Calculated properties

indium gallium aluminum arsenide (InGaAlAs3) in Imm2, No. 44 was studied in HSE06@PBE, where its computed lowest direct band-gap energy E_dir equals 1.207 eV. In the lab, unstrained SiC (cubic, F-43m) shows a smallest direct gap of 6.0 eV (300 K). 3C-SiC in F-43m (+1% biaxial strain in the (001) plane) was studied in PBEsol, where its computed lowest direct band-gap energy E_dir equals 4.423 eV. Within PBE0@PBE, Ga5Al3N8 in Cm (+1.5% uniaxial strain along [001]) is found to have a computed lowest direct band-gap energy E_dir of 4.549 eV. Li2CaSiO4 in P3121, No. 152 (+1.2% axial strain in the [0001] direction) was studied in HSE06@PBE, where its computed lowest direct band-gap energy E_dir equals 6.853 eV. Measurements on MgF2 (P42/mnm) at ambient pressure find an optical gap of 11.8 eV (single crystal, approximate one-photon absorption edge). MgF2 in Pa-3 (at 10 GPa) was studied in PBE, where its computed lowest direct band-gap energy E_dir equals 7.639 eV. Within r²SCAN, an atomically thin sheet of ordered WTe0.5Se1.5 is found to have a computed lowest direct band-gap energy E_dir of 1.499 eV. In experiments on unstrained LiNbO3 (R3c), the smallest direct gap is 4.3 eV (single crystal, 298 K, direct transition). ferroelectric LiNbO3 (+2.4% axial strain in the [0001] direction) was studied in HSE06@PBE, where its computed lowest direct band-gap energy E_dir equals 5.493 eV. In the lab, AlAs (F-43m) at ambient pressure shows a smallest direct gap of 3.13 eV (Gamma-Gamma). Within B3PW91, zinc-blende AlAs in F-43m, No. 216 (at a pressure of 3 GPa) is found to have a computed lowest direct band-gap energy E_dir of 3.634 eV. rubidium gallium hydride (RbGaH4) in I-4m2, No. 119 was studied in HSE06@PBE, where its computed lowest direct band-gap energy E_dir equals 4.944 eV. In experiments on CdTe (F-43m), the band gap is 1.5 eV (bulk). Within HSE06@PBE, zinc-blende CdTe in F-43m, No. 216 is found to have a computed lowest direct band-gap energy E_dir of 1.255 eV. In experiments on GaP (P63mc), the band gap is 2.19 eV (nanostructure, film, 10 K, photoluminescence excitation). Within HSE06@PBE, wurtzite GaP in P63mc (-1% biaxial strain in the (0001) plane) is found to have a computed lowest direct band-gap energy E_dir of 2.215 eV. In experiments on SiO2 (P42/mnm), the optical gap is 8.75 eV (single crystal, 290 K, optical absorption threshold). Within HSE06, SiO2 in P6222, No. 180 is found to have a computed lowest direct band-gap energy E_dir of 7.716 eV.